Calculated properties

r2SCAN+SOC predicts that neutral Pd on the Rh site (PdRh) in RhPd₃ (Pm3̄m) (Pd-rich limit, 32-atom supercell) has an E_form of 0.0 eV. DFT-PBEsol predicts that Na₃BrI₂ (I4/mmm) has a CBM effective mass of 0.28 mₑ. r2SCAN+D3(BJ)-ATM predicts that a neutral Cl vacancy (VCl) (1-fold site) in TaCl₃Br (Immm) (30 atoms per supercell) has a M_tot per cell of 1 μB and a highest spin magnetic moment among all atomic sites of 0.320 μB. r2SCAN+SOC gives a neutral S vacancy in ZrAsS (C2/m) (30-atom cell) a density of states N(E) averaged over approximately EF ± 0.4 eV of 0.212 states/eV per atom. DFT-r2SCAN predicts that TaMoS₂Te₂ (Pm) has a density of states N(E) averaged over approximately EF ± 0.4 eV of 0.528 states/eV per atom. PBEsol+DMFT predicts that a neutral Fe vacancy (VFe) in CaFe₂Si₂ (I4/mmm) (25 atoms per supercell) has a maximum dynamically screened moment of a d shell in the paramagnetic state of 1.166 μB and a largest equal-time local magnetic moment of any d shell of 2.017 μB. TPSS gives a neutral O interstitial in PdS (P-3m1) (under +2% of biaxial strain in the (0001) plane, 36-atom cell) a density of states N(E) averaged over approximately EF ± 0.4 eV of 0.547 states/eV per atom. r2SCAN+SOC predicts that a neutral Cu vacancy (VCu) in Ir₃Cu (P4/mmm) (32 atoms per supercell) has a density of states N(E) averaged over approximately EF ± 0.4 eV of 0.806 states/eV per atom. DFT-HSE06 predicts that CsCl₂ (C2/m) has a calculated minimum vertical band gap of 3.417 eV. rev-vdW-DF2 gives neutral Se on the Sn site (SeSn) (site 1 of 2) in TaSn₃Se₈ (P3̄m1) (36 atoms per supercell) a density of states N(E) averaged over approximately EF ± 0.4 eV of 0.237 states/eV per atom. DFT-HSE06 gives a neutral H interstitial defect (Hᵢ) in Sr₂SnSb₂ (P4/mbm) (30 atoms per supercell) a density of states N(E) averaged over approximately EF ± 0.4 eV of 0.426 states/eV per atom. DFT (LDA) predicts that a (110)-oriented MnAuAg surface (I4mm) (9.4-Å-thick slab) has a work function φ of 4.8 eV. MACE-MPA-0 (machine-learned potential) gives a (101̄0)-oriented CuAuO₂ surface (P6₃/mmc) (7.7-Å-thick slab) a specific surface energy of 0.3 J m-2. PBEsol+DMFT predicts that the (101) surface of Ru2CoAl3 (P4/mmm) (5.6 Å film) has a maximum dynamically screened moment of a d shell in the paramagnetic state of 0.351 μB, a largest equal-time local magnetic moment of any d shell of 1.524 μB and a quasiparticle mass renormalisation of 1.411. DFT-PBEsol predicts that Ti₂Ga₃ (P4/m) has a V/N of 15 Å^3/atom. Measurements on it find a volume of 15.84 Å³/atom (diffraction). MACE-MPA-0 (machine-learned potential) predicts that a neutral Si interstitial in Ge11SiC4 (Pm) (48-atom cell, from the pure elements) has an E_form of 2.3 eV.